Within PBEsol, the V-Cu-Cd compound VCuCd2 in P4/mmm, tetragonal (on the lattice of VCuGa2) is found to have an avg. NN distance rNN of 2.626 Å and an average distance from the Cd site to its 12 nearest neighbors of 2.654 Å.
Within LDA, In5GaAs2Sb4 in Cm is found to have a computed electronic band gap of 0.00 eV.
Within r2SCAN, lead tin zirconium oxide (Pb2SnZr3O9) in P4/mmm, tetragonal is found to have a hole effective mass (harmonic mean over directions) of 0.506 m₀.
lead cadmium tin sulfide (Pb2CdSn3S6) in C2/m, monoclinic was studied in PBEsol, where its length of lattice vector a equals 17.73 Å, its length of lattice vector b equals 4.087 Å, its c equals 8.168 Å, its crystal density equals 6.209 g/cm³, its avg. NN distance rNN equals 2.741 Å and its β (conventional cell) equals 103.6 deg.
Within r2SCAN, the Nb-Ru-Co-Cu compound Nb4Ru2CoCu in Amm2, orthorhombic is found to have a density of states within about 0.2 eV of the Fermi energy of 0.673 states/eV per atom.
copper zinc aluminum selenide (CuZnAlSe3) in Cm, monoclinic was studied in LDA (remark: doubtful: it includes the strain energy of another functional's geometry), where its formation energy from the elements equals -0.60 eV/atom.
HfSiC2 in P-4m2 was studied in vdW-DF2, where its minimum optical phonon frequency ω_min at the Γ point (imaginary modes negative) equals 223.6 cm^-1.
gallium aluminum nitride (GaAlN2) in Cm, monoclinic (+0.75% biaxial strain in the (100) plane) was studied in AM05, where its conduction-band effective mass equals 0.24 m₀.
Within HISS, Sc4SbS3 in Pmm2 (remark: doubtful: the k-mesh, or the interpolation on it, may be too coarse) is found to have a density of states within about 0.2 eV of the Fermi energy of 0.302 states/eV per atom.
platinum monogermanide in P63/mmc, hexagonal (on the lattice of ZrGe) was studied in TM, where its density of states within about 0.2 eV of the Fermi energy equals 0.486 states/eV per atom.
Within optB88-vdW, silver indium antimonide (AgInSb) in R3m, rhombohedral is found to have a density of states within about 0.2 eV of the Fermi energy of 0.402 states/eV per atom and a mean Fermi velocity ⟨vF⟩ of 10.07 10⁵ m/s.
Experiment gives PbGe4O9 (C2) a = 7.328, b = 11.447 Å (diffraction structure determination, on the paper's own axes). Experiment gives unstrained PbGe4O9 (otjisumeite) a density of 5.77 g/cm³ (single crystal, calculated from X-ray cell). Within r2SCAN, γ-lead tetragermanate (+3.6% uniaxial strain along [100]) is found to have a length of lattice vector a of 7.632 Å, a length of lattice vector b of 11.39 Å, a c of 4.655 Å, a crystal density of 5.860 g/cm³, an avg. NN distance rNN of 1.811 Å and a shortest Ge nearest-neighbour distance of 1.738 Å.
Measurements on Cr2N (P-31m) find a volume of 9.97 Å³/atom (diffraction). dichromium nitride in I41/amd, tetragonal was studied in r2SCAN, where its volume equals 9.3 Å3/atom.
lanthanum silver sulfide (La5AgS8) in I-4, tetragonal was studied in HSE06, where its conduction-band effective mass equals 0.70 m₀.
Within PET-OMat-S (machine-learned potential), the Co-Cu compound Co3Cu in P-6m2, hexagonal is found to have a formation energy from the elements of 0.07 eV/atom.
Sc2InB2N5 in P-1, triclinic was studied in SevenNet-l3i5+D3(BJ) (machine-learned potential) (remark: without LO-TO splitting), where its ω_max(Γ) equals 1206 cm^-1.